Simulation summary

r2SCAN meta-GGA run on FeNiPt2 (space group P4/mmm, tetragonal) finished: heat of formation = -0.30 eV per atom
r²SCAN+rVV10 run on sodium yttrium fluoride (NaYF4) (space group P3, trigonal) finished: net spin moment = 0.00 μB per atom
r2SCAN meta-GGA run on TaSbAs (space group C2/m, monoclinic) finished: mass per unit volume = 10.13 g/cc, energy above the convex hull of competing phases = 138 meV/atom, cohesive energy per atom = 4.74 eV per atom, Fermi-level density of states = 0.05 per eV per atom
r²SCAN with spin-orbit coupling run on KIF6 (space group R-3) finished: r²SCAN band gap including spin–orbit coupling = 3.82 eV
r²SCAN+rVV10, with polar phonons by Feynman's polaron run on 2H-lead iodide finished: Fröhlich polaron mass for electrons = 0.506 mₑ, m_pol* (large hole polaron) = 1.806 mₑ
HSE06 hybrid DFT run on HfI2 (space group P21/m, monoclinic) finished: computed smallest valence-to-conduction band separation at the same k-point = 0.90 eV
DFT (PBE) run on LiIr3CuZn (space group P-6) finished: mass per unit volume = 14.42 g/cc, energy above the convex hull of competing phases = 68 meV/atom, cohesive energy per atom = 4.81 eV per atom, Fermi-level density of states = 0.99 per eV per atom
DFT (PBEsol) run on Ba3Al2Sn2 (space group Immm, orthorhombic) finished: electron-phonon resistivity at 300 K = 88.8 μΩ cm
DFT (PBEsol) run on Hf3Ta3SiAs2 (space group P-62m, hexagonal) finished: computed band-gap energy = 0.00 eV
r²SCAN+rVV10 run on beryllium (Be) (space group R-3m, rhombohedral) finished: mean atomic volume = 7.9 Å^3/atom; vs experimental value: Be (P63/mmc): volume = 8.11 Å³/atom (diffraction)
r²SCAN+rVV10, averaged at 300 K run on InSn2I5 (space group I4/mcm, tetragonal) finished: ⟨mh*⟩ = 0.72 mₑ
r2SCAN meta-GGA run on La3ScSb2 (space group P-4m2, tetragonal) (remark: the magnetic order is undecided) finished: net spin moment = 0.13 μB per atom
r2SCAN meta-GGA run on LiCa2AsO (space group Ima2, orthorhombic) finished: mean atomic volume = 18.2 Å^3/atom
r²SCAN+rVV10 run on CsTh2S6 (space group Imm2) finished: heat of formation = -1.82 eV per atom
G₀W₀@r²SCAN run on half-Heusler ZrIrAs (space group F-43m), start: r²SCAN finished: lowest direct Eg^QP (G0W0 from r2SCAN) = 0.91 eV, difference between the direct and fundamental band gaps (G0W0 from r2SCAN) = 0.00 eV
DFT (PBEsol) run on niobium arsenide (NbAs) (space group P42mc, tetragonal) finished: mass per unit volume = 8.13 g/cc, Fermi-level density of states = 0.03 per eV per atom; vs experimental value: NbAs (tetragonal, I41md): density = 7.93 g/cm³
r2SCAN meta-GGA run on La4Mg2Be3Si5 (space group Amm2, orthorhombic) (remark: the magnetic order is undecided) finished: net spin moment = 0.10 μB per atom
r2SCAN meta-GGA run on LiLa2SbO6 (space group C2/m, monoclinic) finished: energy above the convex hull of competing phases = 11 meV/atom
isotropic Eliashberg theory in PBEsol run on La3Ge (space group Pm-3m) finished: isotropic Eliashberg Tc = 10.3 K
r²SCAN+D4 run on YSeCl (space group Pnma) finished: mean atomic volume = 26.0 Å^3/atom
HSE06 hybrid DFT run on MgSc2Te2I4 (space group C2/m, monoclinic) finished: computed smallest valence-to-conduction band separation at the same k-point = 1.96 eV
phonons alone in r²SCAN, at 300 K run on KBa3Ge4 (space group Imm2) finished: r2SCAN electron mean free path at 300 K = 6.6 nm
DFT (PBEsol) run on MgNiPdSn (space group F-43m) finished: logarithmically averaged phonon energy ħω_log = 10.2 meV, intrinsic London penetration depth = 35 nm, clean-limit coherence length = 2489 nm, twice the first moment of the Eliashberg function α²F(ω) = 71 meV²
r2SCAN meta-GGA run on Th3OsRhSb3 (space group P3m1) finished: net spin moment = 0.00 μB per atom